First-principles data

- MgTe [Fm-3m]: QSGW with the vertex fundamental gap from vertex-corrected quasiparticle self-consistent GW 1.67 eV, E_g^dir (QSGW + vertex) 3.50 eV; vs measured: MgTe (F-43m): band gap = 3.6 eV, band gap = 3.5 eV (quoted in the Experimental column of Table 1)
- strontium peroxide (SrO2) [C2/c]: QSGW with the vertex fundamental gap from vertex-corrected quasiparticle self-consistent GW 6.93 eV, E_g^dir (QSGW + vertex) 7.06 eV
- AgGa2Si2AsP4 [C2]: QSGW with the vertex fundamental gap from vertex-corrected quasiparticle self-consistent GW 1.85 eV, E_g^dir (QSGW + vertex) 2.10 eV
- tungsten disulfide (WS2) [P63/mmc]: QSGW with the vertex fundamental gap from vertex-corrected quasiparticle self-consistent GW 1.35 eV, E_g^dir (QSGW + vertex) 2.38 eV; vs measured: band gap = 1.4 eV (indirect, bulk), smallest direct gap = 1.97 eV (spectroscopic ellipsometry)
- Ga4As2S3 [Cmc21]: QSGW with the vertex fundamental gap from vertex-corrected quasiparticle self-consistent GW 3.16 eV, E_g^dir (QSGW + vertex) 3.16 eV
- beryllium telluride (BeTe) [F-43m]: QSGW with the vertex fundamental gap from vertex-corrected quasiparticle self-consistent GW 3.31 eV, E_g^dir (QSGW + vertex) 5.12 eV; vs measured: band gap = 2.8 eV, smallest direct gap = 4.2 eV
- rhombohedral barium titanate: QSGW with the vertex fundamental gap from vertex-corrected quasiparticle self-consistent GW 4.74 eV, E_g^dir (QSGW + vertex) 5.15 eV; vs measured: BaTiO3 (perovskite, P4mm): band gap = 3.3 eV (approximate); BaTiO3 (tetragonal, P4mm): smallest direct gap = 3.13 eV (single crystal, 298 K, from k^2 extrapolation, optical absorption edge)